First-principles data

* Ag5CuBi2 in #25: PET-MAD-S 1.6 (machine-learned potential) bulk modulus 76 GPa
* cubic SrZrO3 in Pm-3m: DFT (LDA) volume 13.8 Å³ per atom; vs experiment: SrZrO3 (Pnma): volume = 13.79 Å³/atom (diffraction)
* CdZn3Se3Te in #8: MACE-MPA-0 (machine-learned potential) volume 26.8 Å³ per atom
* PdNi3Ge2Si2 in #6, pressure: 7.5 GPa: LAK density of states within about 0.2 eV of the Fermi level 0.254 states/eV per atom
* GaIn2AlO6 in #146: DFT-PBEsol lowest optical phonon at the zone centre (negative if imaginary) 137.3 cm⁻¹
* Zn4GeSiO8 in #82: SevenNet-0 (machine-learned potential) elastic constant C44 56.00 GPa, Poisson's ratio (Hill average) 0.355, longitudinal speed of sound in a polycrystal 6.046 km/s, transverse speed of sound in a polycrystal 2.870 km/s, elastic Debye temperature 417.2 K
* rock salt CdSe: DFT-r2SCAN shear modulus (Hill average) 32.74 GPa, Young's modulus (Hill average) 85.03 GPa, elastic constant C11 119.5 GPa, elastic constant C12 45.70 GPa, elastic constant C44 30.23 GPa, Poisson's ratio (Hill average) 0.298; vs experiment: CdSe (P63mc): shear modulus = 15.3 GPa, Young's modulus = 42 GPa, Poisson's ratio = 0.37
* HfSSe in P3m1, +1.5% uniaxial strain along [1-100], other dimensions held: PBE+D3(BJ) (remark: without LO-TO splitting) highest zone-center phonon 299 cm⁻¹
* WNb in #65: DFT (LDA) lowest optical phonon at the zone centre (negative if imaginary) 170.8 cm⁻¹
* rock salt CaS, +0.75% biaxial strain parallel to (001): DFT-PBE lowest optical phonon at the zone centre (negative if imaginary) 203.4 cm⁻¹, mean electronic relative permittivity 4.998, long-wavelength refractive index (mean over directions) 2.236, birefringence (extraordinary less ordinary index) 0.007
* BaPbSn2O6 in #38: DFT-PBE hole mass (harmonic mean over directions) 1.415 m_e
* NiAu in #166: revPBE density of states within about 0.2 eV of the Fermi level 1.268 states/eV per atom, mean Fermi velocity 2.936 10⁵ m/s, spin polarisation near the Fermi level -68.24 %, largest spin moment on one atom 0.485 μB
* spinel MgGa2O4 in Fd-3m: DFT-r2SCAN (remark: doubtful: it includes the strain energy of another functional's geometry) formation energy -2.41 eV per atom
* Na2TaVO6 in #123: PBE+U volume 11.8 Å³ per atom
* ReSSe in P-3m1: DFT (LDA) (remark: doubtful: it includes the strain energy of another functional's geometry) formation energy -0.31 eV per atom
* Hg3CdS2Te2 in #123, pressure: 6 GPa: DFT-PBE density of states within about 0.2 eV of the Fermi level 0.445 states/eV per atom